Simulation summary

Calculations on Ni3Os2O8 [P1] with r2SCAN+U yield a volume of 10 Å³ per atom.
Calculations on F2 Hf1 O3 Te1 [#2] with r2SCAN+D4 yield a net magnetic moment of 0.0 μB per atom.
Calculations on C2 Ca1 O6 Tl2 [#166] with optB86b-vdW yield a density of 5.79 g/cm³ and an energy above competing phases of -5 meV/atom.
With r2SCAN, we obtain for Ba1 Cd1 O8 S2 [#150] a formation energy of -2.0 eV per atom.
With r2SCAN+rVV10, we obtain for Cr1 H1 Li3 O5 [#160] a volume of 13 Å³ per atom.
Calculations on B1 Mn1 Pt2 [#12] with PBE yield a volume of 13 Å³ per atom.
When MgB2 (P6/mmm) is measured, the cohesive energy is 323.3 kcal/mol, or 4.673 eV per atom (derived from formation enthalpy at 298 K). When MgB2 (hexagonal, P6/mmm) is measured, the density is 2.57 g/cm³ (298 K). With r2SCAN, we obtain for MgB2 (magnesium diboride) [#141] a density of 2.72 g/cm³, an energy above competing phases of 147 meV/atom, a cohesive energy of 4.73 eV/atom and a states at Fermi level of 0.17 per eV per atom.
As measured, Pr2CuO4 (I4/mmm) has a volume of 13.69 Å³/atom (diffraction). With PBE, we obtain for T′-phase praseodymium cuprate a volume of 14 Å³ per atom.
In experiments on Ag2HgSnS4 (orthorhombic), the density is 5.774 g/cm³ (calculated from lattice parameters, X-ray). With r2SCAN+rVV10, we obtain for Ag2HgSnS4 [Pmn21] a density of 5.67 g/cm³, an energy above competing phases of 17 meV/atom and a cohesive energy of 3.15 eV/atom.
With r2SCAN+rVV10, we obtain for Br1 Na1 O2 Tl4 [#15] a net magnetic moment of 0.0 μB per atom.
With r2SCAN+U, we obtain for NaLi2FeF6 [P-31c] a largest atomic moment of 4.08 μB, a magnetisation of 0.00 T and a lead of parallel spins over the best other order of -1 meV per magnetic atom.
Calculations on Fe5 Li3 S8 [#81] (element: Fe) with r2SCAN+U+V (U and V by linear response) yield a largest moment of an atom by r2SCAN+U+V of 3.78 μB.
Experiment gives Ba1 Mg2 Sb2 (P-3m1) a density of 4.47 g/cm³ (Al2CaSi2 type, X-ray density). With HSEsol, we obtain for Ba1 Mg2 Sb2 [#164] a calculated least direct gap of 2.16 eV, a density of 4.51 g/cm³ and an energy above competing phases of -111 meV/atom.
Calculations on Ba2 Cu2 La2 O10 Si1 Zn1 [#42] with r2SCAN yield a formation energy of -2.5 eV per atom.
With DD-r2SCANH, we obtain for normal spinel magnesium orthotitanate a calculated band gap of 7.9 eV.
With r2SCAN, we obtain for Ca2 N5 U2 [#63] a net magnetic moment of 0.0 μB per atom.
With r2SCAN+U+rVV10, we obtain for Ca1 O5 V2 [#63] a formation energy of -2.7 eV per atom.
Calculations on FeSeS [P21/c] with r2SCAN yield a density of 6.18 g/cm³ and a cohesive energy of 3.78 eV/atom.
Calculations on Bi2 Hf1 O7 Te1 [#1] with r2SCAN+D3 yield a formation energy of -1.9 eV per atom.
Experimentally, MnO (Fm-3m) has an ordered moment of 4.7 μB (rock-salt, for Mn). With PBE+U, we obtain for manganosite (manganese(II) oxide) a largest atomic moment of 4.27 μB, a magnetisation of 0.00 T and a lead of parallel spins over the best other order of -64 meV per magnetic atom.
Calculations on Ga2 Ni1 Tb1 [#65] with PBE yield a formation energy of -0.6 eV per atom.
Calculations on Cu1 Pd2 Sn1 [#225] (compare: mixture) with RPBE yield a volume in RPBE of 16.30 Å³ per atom and a formation energy in RPBE of -0.370 eV per atom.
Calculations on NaCuO2 (sodium cuprate(III)) [#12] with PBE yield a formation energy of -1.0 eV per atom.
Experimentally, Li2AuBi (F-43m) has a volume of 18.38 Å³/atom (diffraction). With r2SCAN, we obtain for Li2AuBi [P-3m1] a volume of 21 Å³ per atom.